Crystal & Symmetry & Method & Remark & Heat of formation [eV per atom] & lab value \\
\hline
Zr₂Al₃ & Fdd2 & vdW-DF3-opt1 & doubtful: it includes the strain energy of another functional's geometry & -0.5 & formation enthalpy -270 kJ/mol (Knudsen effusion) \\
Sc₄Au₂ZnAl & R3̄m & DFT-PBEsol & - & -0.6 & - \\
LaV₂Si₂C & P4/mmm & WC & doubtful: it includes the strain energy of another functional's geometry & -0.7 & - \\
VMo2 & P-3m1 & DFT-HSE06 & - & -0.1 & - \\